1. NbTiN$_2$ [No. 164]: GGA-PBEsol density of states within about 0.4 eV of the Fermi level 0.600 states/eV per atom
2. Ag$_3$Au$_3$Sn$_2$ [No. 187]: DFT-LDA (remark: doubtful: the average over energy may be far from the value at the Fermi level itself, and can even change the other way) density of states within about 0.4 eV of the Fermi level 0.293 states/eV per atom
3. Fe$_2$CoNi$_2$ [No. 8]: RPBE density of states within about 0.4 eV of the Fermi level 1.003 states/eV per atom, spin polarisation near the Fermi level -59.00 %, largest spin moment on one atom 2.691 μB
4. Fe$_2$CoAg [No. 47]: GGA-PBE density of states within about 0.4 eV of the Fermi level 0.827 states/eV per atom, spin polarisation near the Fermi level -57.71 %, largest spin moment on one atom 2.694 μB
5. AlAg [No. 51], 1 + 1 superlattice: WC density of states within about 0.4 eV of the Fermi level 0.267 states/eV per atom
6. SnSi$_2$CGe$_2$ [No. 44]: TPSS density of states within about 0.4 eV of the Fermi level 0.203 states/eV per atom
7. PtAg$_4$ [No. 166]: GGA-PBEsol density of states within about 0.4 eV of the Fermi level 0.316 states/eV per atom
8. Fe$_2$CoPt$_3$NiRh [No. 6], 2 + 2 superlattice: GGA-PBE density of states within about 0.4 eV of the Fermi level 0.940 states/eV per atom, spin polarisation near the Fermi level -24.11 %, largest spin moment on one atom 3.066 μB
9. TiCo$_2$Al [No. 123]: GGA-PBEsol density of states within about 0.4 eV of the Fermi level 0.633 states/eV per atom, spin polarisation near the Fermi level 25.66 %, largest spin moment on one atom 0.456 μB; vs expt.: TiCo2Al (Fm-3m): ordered moment = 0.35 μB (for Co)
10. In$_3$AlN$_2$Sb$_2$ [No. 25]: DFT-LDA density of states within about 0.4 eV of the Fermi level 0.333 states/eV per atom
11. Ta$_2$AsP [No. 44]: GGA-PBE density of states within about 0.4 eV of the Fermi level 0.206 states/eV per atom
12. LaPt$_2$GeSi [No. 129]: DFT-LDA density of states within about 0.4 eV of the Fermi level 0.519 states/eV per atom
13. Nb$_6$GaSb [No. 115], 2 + 2 superlattice: GGA-PBEsol (remark: doubtful) density of states within about 0.4 eV of the Fermi level 1.004 states/eV per atom
14. Zr$_2$CSe MAX phase: GGA-PBEsol density of states within about 0.4 eV of the Fermi level 0.229 states/eV per atom
15. TiVO4 [P-421m], 2 + 2 superlattice: GGA-PBEsol density of states within about 0.4 eV of the Fermi level 0.395 states/eV per atom, spin polarisation near the Fermi level 81.05 %, largest spin moment on one atom 0.925 μB
16. HfScN$_2$ [No. 123], 1 + 1 superlattice: GGA-PBEsol density of states within about 0.4 eV of the Fermi level 0.217 states/eV per atom